Computed values

At the r2SCAN+U+rVV10 level, monoclinic WTiCa2O6 in P2_1/c shows a mean atomic volume of 11.5 A^3/atom.
At the r2SCAN+D4 level, monoclinic SiXe15N16H16O48F32 in Cm shows a mean atomic volume of 14.5 A^3/atom.
At the MS2 level, monoclinic Al19Co6 in C2/m shows a mean atomic volume of 14.2 A^3/atom.
At the r2SCAN meta-GGA level, orthorhombic AuGeTe in Pmn2_1 shows a mean atomic volume of 26.8 A^3/atom.
According to r2SCAN+rVV10, orthorhombic Zn3Pt4Pr2 in Cmce has a mean atomic volume of 18.3 A^3/atom.
At the r2SCAN meta-GGA level, UCoAl4 in P-62m shows a mean atomic volume of 16.5 A^3/atom. Experiment gives UCoAl4 (P-62m) a volume of 16.61 Å³/atom (293 K, diffraction).
According to r2SCAN meta-GGA, orthorhombic Ni2Th in Cmmm (spin polarisation off) has a mean atomic volume of 18.1 A^3/atom. In experiments on Ni2Th (P6/mmm), the volume is 17.47 Å³/atom (diffraction).
At the HSE06 hybrid DFT level, tetragonal SnIn4Zn7Ag4Te16 in I-4 shows a mean atomic volume of 32.5 A^3/atom.
According to r2SCAN+rVV10, ScPdSn in P-62c has a mean atomic volume of 19.2 A^3/atom.
At the r2SCAN+rVV10 level, rhombohedral Bi2S3 in R-3m shows a mean atomic volume of 26.2 A^3/atom. In the lab, Bi2S3 (Pnma) shows a volume of 24.91 Å³/atom (diffraction).
According to r2SCAN meta-GGA, orthorhombic TlKSbF5 in Cmcm has a mean atomic volume of 18.1 A^3/atom.
According to r2SCAN0, Ba24VSi7O40 in I-4m2 has a mean atomic volume of 16.6 A^3/atom.